Computed values

Compound; Symmetry; Case; experiment; Method; Remark; Average volume per atom [Å³ per atom]
Sc4AlBN6; P3m1, No. 156; -; -; DFT-PBEsol; -; 12
CuCoAl2; P4/mmm, No. 123; -; -; SevenNet-l3i5 (machine-learned potential); doubtful: it relaxed to a cell whose proportions differ from the given one's by over 8%; 13
Zn2SSe; P3m1; P3m1 order with 12% unlike pairs; -; Stillinger-Weber (force field); -; 21
Pb2SnTiO6; P4mm, No. 99; -; -; SevenNet-0 (machine-learned potential); -; 15
ordered Mg0.5Cd0.5GeP2; I-4, No. 82; -; -; DFT-PBEsol; -; 22
WP; F-43m, No. 216; -; WP (Pnma): volume = 14.39 Å³/atom (diffraction); PW91; -; 20
MgO; F-43m, No. 216; -; MgO (Fm-3m): volume = 9.35 Å³/atom (300 K, diffraction); DFT (LDA); -; 12
MgNiO2; C2/m, No. 12; ε_biax = +1.5% in the (001) plane; -; rigid-ion Morse (force field); -; 10
Ta2WMo2; Fmmm; -; -; rSCAN; -; 17
Co3Cu; I4/mmm, No. 139; ε_biax = -0.8% in the (110) plane; -; DFT-PBEsol; -; 11
PtCo2NiSi4; Pm, No. 6; -; -; DFT-PBE; -; 13
BeMnAsCl; Cm, No. 8; -; -; rev-vdW-DF2; -; 18
ordered Cd0.25Zn0.75O; Amm2, No. 38; -; -; DFT-PBE; -; 13
LaCu2; P6/mmm, No. 191; ε_biax = -1% in the (11-20) plane; unstrained LaCu2 (P6/mmm): volume = 20.81 Å³/atom (diffraction); PET-OMat-S (machine-learned potential); -; 21
Cr2F5; C2/c, No. 15; -; volume = 12.85 Å³/atom (diffraction); PET-OMat-S (machine-learned potential); -; 14
TiCl4; P2/c, No. 13; -; TiCl4 (P21/c): volume = 29.62 Å³/atom (150 K, diffraction); vdW-DF-cx; -; 25
WHfTe4; P3m1, No. 156; -; -; rev-vdW-DF2; -; 28
Ga2CS; P3m1, No. 156; ε_biax = +1.2% in the (10-10) plane; -; PET-MAD-S 1.6 (machine-learned potential); -; 16
Hg2AsBr; P3m1, No. 156; -; -; DFT-PBE; -; 34
CaIn2; P63/mmc; -; -; MACE-MPA-0 (machine-learned potential); -; 27
Li5NCl2; R-3m, No. 166; ε_[1-100] = -1.5%, uniaxial; -; DFT-PBEsol; -; 13
HfZrN; Cmmm, No. 65; -; -; PET-OMat-S (machine-learned potential); -; 16
Ti6PtPd; P4/mmm, No. 123; -; -; DFT-PBE; -; 16
Pb3Zn2S3Se2; R3m, No. 160; -; -; PET-OMat-S (machine-learned potential); -; 27
Mo2CuNiAl8; P4/mmm, No. 123; ε_biax = -2.4% in the (100) plane; -; DFT-PBEsol; -; 17
TaTiCN; R3m, No. 160; -; -; DFT-PBE; -; 11
BaSnHfZrO6; I-4, No. 82; -; -; DFT-PBEsol; -; 14
TiPtS4; P2/m; at 6 GPa; -; DFT-PBE; -; 18
RuNiAl2; I4/mmm; -; -; PET-OMat-S (machine-learned potential); -; 13
BaVO2S; Pmm2, No. 25; ferromagnetic; -; DFT-PBEsol; -; 17
Sr2NiTeO6; I4/m, No. 87; ε_[001] = +0.5%, uniaxial; unstrained Sr2NiTeO6 (C2/m): volume = 12.34 Å³/atom (diffraction); MACE-MPA-0 (machine-learned potential); not the ground state; 13
antifluorite Rb2Te; Fm-3m, No. 225; -; -; DFT-PBEsol; -; 50